Simulation summary

A15 Zr3Au (Pm-3n) by r2SCAN -> unit-cell edge length a 5.510 angstrom, ρ 9.343 g/cm3, mean nearest-neighbour (NN) spacing 2.836 angstrom [lab value: a = 5.486 Å (diffraction)]
AgAu2Pb (Cmc21, orthorhombic), under biaxial strain of -0.75% in the (100) plane by HSE06 -> volume 21.1 Å³ per atom
Mo3VS2Se6 (P3m1, trigonal), in the unit cell of Hf3VS2Se6 by rev-vdW-DF2 -> mean nearest-neighbour (NN) spacing 2.556 angstrom, ⟨d⟩ from the Mo site to its 6 NNs 2.591 angstrom
L12 AgCu3 by OFR2 (remark: doubtful: the k-mesh, or the interpolation on it, may be too coarse) -> DOS within ~0.2 eV of EF 0.335 states/eV per atom, Fermi velocity averaged over the Fermi surface 8.860 10⁵ m/s
Rb3KIn4Bi4H4 (R3m), on the lattice of Rb3KIn4Sb4H4 by HSE06 -> me* 0.05 m₀
AuGa2 (Fm-3m, cubic) by AM05 -> volume 18.7 Å³ per atom [lab value: volume = 18.57 Å³/atom (diffraction)]
ordered Hf1.5Zr0.5O (C2/m, monoclinic) by HSEsol -> DOS within ~0.4 eV of EF 0.252 states/eV per atom
Zr2AgAuHg4 (Amm2, orthorhombic) by MACE-MPA-0 (machine-learned potential) (remark: doubtful: it relaxed to a cell whose proportions differ from the given one's by over 8%) -> lowest ω_opt(Γ) (< 0 if imaginary) 22.30 cm^-1
CoTeCl (C2/m, monoclinic) by GW (G0W0 from HSE06) -> calculated Eg (direct) 2.266 eV
pyrite-type GeN2 (Pa-3), -1% uniaxial strain along [111] by PBEsol (remark: doubtful) -> hole effective mass mh* harmonically averaged over directions 0.486 m₀
beta-nickel monoaluminide by r2SCAN -> unit-cell edge length a 2.862 angstrom, ρ 6.071 g/cm3, mean nearest-neighbour (NN) spacing 2.478 angstrom, minimum Ni–neighbor distance d_min 2.478 angstrom [lab value: a = 2.88 Å, density = 5.86 g/cm³]
MgAg2TiSe4 (I-4, tetragonal) by r2SCAN -> Debye temperature from elastic constants 170.8 K
CN (Pnnm) by r2SCAN -> hole effective mass mh* harmonically averaged over directions 0.602 m₀
Re3FeCo4 (I4/mmm, tetragonal) by PBEsol -> heat of formation 0.02 eV atom⁻¹
KCNS (Pbcm), +1% uniaxial strain along [100] by LDA (remark: doubtful) -> hole effective mass mh* harmonically averaged over directions 1.293 m₀
Mn3FeCo2Ni6 (Pmm2, orthorhombic), under biaxial strain of -2% in the (001) plane by r2SCAN (remark: doubtful: it relaxed to a cell whose proportions differ from the given one's by over 8%) -> volume 11.2 Å³ per atom